{"formula": "Ca₃PBr₃", "sg": "Pm3̄m", "xc": "PET-OMAD-S (machine-learned potential)", "remark": "without LO-TO splitting", "highest Γ-point phonon frequency [cm^-1]": 222}
{"formula": "ordered Sn₀.₅Ge₀.₅S₀.₂₅Se₀.₇₅", "sg": "R3m", "case": "+1.5% axial strain along [112̄0] at fixed cross-section", "xc": "PBEsol", "remark": "doubtful: it relaxed to a cell whose proportions differ from the given one's by over 8%; without LO-TO splitting", "highest Γ-point phonon frequency [cm^-1]": 215}
{"formula": "In₄NAs₃", "sg": "Amm2", "case": "(001) in-plane biaxial strain of -1.5%", "xc": "r2SCAN", "remark": "without LO-TO splitting", "highest Γ-point phonon frequency [cm^-1]": 441}
{"formula": "SnGeSi6", "sg": "Pm", "case": "+1.5% shear strain between [100] and [001]", "xc": "CHGNet 0.3.0 (machine-learned potential)", "remark": "without LO-TO splitting", "highest Γ-point phonon frequency [cm^-1]": 380}
{"formula": "ordered In₀.₂₅Ga₀.₇₅Se₀.₈₇₅S₀.₁₂₅", "sg": "P3m1", "case": "(0001) in-plane biaxial strain of +1%", "xc": "r²SCAN+D3(BJ)", "remark": "without LO-TO splitting", "highest Γ-point phonon frequency [cm^-1]": 312}
{"formula": "BaFeAsO₆", "sg": "P312", "case": "in the BaRuAsO₆ lattice", "xc": "r2SCAN", "remark": "without LO-TO splitting", "highest Γ-point phonon frequency [cm^-1]": 688}
{"formula": "ordered Mg₀.₅Cd₀.₅S₀.₅Te₀.₅", "sg": "P3m1", "case": "uniaxially strained by +0.5% along [0001]", "xc": "PET-OMat-S+D3(BJ) (machine-learned potential)", "remark": "without LO-TO splitting", "highest Γ-point phonon frequency [cm^-1]": 353}
{"formula": "InGaO₃ II", "xc": "PBEsol", "remark": "without LO-TO splitting", "highest Γ-point phonon frequency [cm^-1]": 649}
{"formula": "Ge₆SiC", "sg": "R3m", "case": "uniaxially strained by +1% along [0001]", "xc": "PBEsol", "remark": "without LO-TO splitting", "highest Γ-point phonon frequency [cm^-1]": 716}
{"formula": "φ-AgIn₂", "sg": "I4/mcm", "case": "(001) in-plane biaxial strain of -3%", "xc": "PBEsol", "remark": "without LO-TO splitting", "highest Γ-point phonon frequency [cm^-1]": 171}
{"formula": "ordered Y₃Al₀.₅Ga₀.₅Se₂", "sg": "C2/m", "case": "+1.5% biaxial strain parallel to (001), zero out-of-plane strain", "xc": "r2SCAN", "remark": "without LO-TO splitting", "highest Γ-point phonon frequency [cm^-1]": 298}
{"formula": "hexagonal iron germanide", "sg": "P6/mmm", "experimental value": "FeGe (cubic B20, P213): highest zone-centre phonon = 290 cm⁻¹ (single crystal, far-infrared reflectivity)", "xc": "MACE-MPA-0 (machine-learned potential)", "remark": "without LO-TO splitting", "highest Γ-point phonon frequency [cm^-1]": 324}
{"formula": "tungsten digermanide", "sg": "I4/mmm", "case": "uniaxially strained by -0.5% along [110]", "xc": "HSE06", "remark": "without LO-TO splitting", "highest Γ-point phonon frequency [cm^-1]": 283}
{"formula": "Na₃BiSe₄", "sg": "Cmmm", "xc": "PBEsol", "remark": "without LO-TO splitting", "highest Γ-point phonon frequency [cm^-1]": 196}
{"formula": "Ca₄SnAs", "sg": "P4/mmm", "xc": "PET-OMat-S (machine-learned potential)", "remark": "without LO-TO splitting", "highest Γ-point phonon frequency [cm^-1]": 200}
{"formula": "In₂S₂Te", "sg": "I4₁md", "xc": "PET-MAD-S 1.6 (machine-learned potential)", "remark": "without LO-TO splitting", "highest Γ-point phonon frequency [cm^-1]": 338}
{"formula": "TiGeO₄", "sg": "I4̄m2", "case": "in the TiSnO₄ lattice", "xc": "r2SCAN", "remark": "without LO-TO splitting", "highest Γ-point phonon frequency [cm^-1]": 620}
{"formula": "AgTeO", "sg": "P1", "case": "-1% biaxial strain in the (001) plane", "xc": "r2SCAN", "remark": "without LO-TO splitting", "highest Γ-point phonon frequency [cm^-1]": 669}
{"formula": "LaIr2Zn2", "sg": "I4/mmm", "xc": "PBEsol", "remark": "without LO-TO splitting", "highest Γ-point phonon frequency [cm^-1]": 241}
{"formula": "WReS₃Te", "sg": "P3m1", "case": "[0001]–[11̄00] shear strain: +2.25%", "xc": "r²SCAN+D3(BJ)", "remark": "without LO-TO splitting", "highest Γ-point phonon frequency [cm^-1]": 433}
{"formula": "In3BN2P2", "sg": "P-4m2", "case": "-0.75% biaxial strain in the (001) plane", "xc": "r2SCAN", "remark": "without LO-TO splitting", "highest Γ-point phonon frequency [cm^-1]": 650}
{"formula": "Ta₂MoZn", "sg": "P4/mmm", "xc": "HSE06", "remark": "without LO-TO splitting", "highest Γ-point phonon frequency [cm^-1]": 242}
{"formula": "ScSbSe₃", "sg": "P2₁/m", "case": "+2% axial strain along [100] at fixed cross-section", "xc": "r²SCAN+D3(BJ)", "remark": "without LO-TO splitting", "highest Γ-point phonon frequency [cm^-1]": 267}
{"formula": "Zr₂InN", "sg": "P6₃/mmc", "case": "(0001) in-plane biaxial strain of +1.5%", "xc": "r2SCAN", "remark": "without LO-TO splitting", "highest Γ-point phonon frequency [cm^-1]": 486}